C6H8CuN6O8 (P21/c): theory against experiment

### Volume
| source | value | notes |
|---|---|---|
| r2SCAN+rVV10 | 8.81 Å³/atom | calculated |
| expt. | 9.29 Å³/atom | 293 K, diffraction |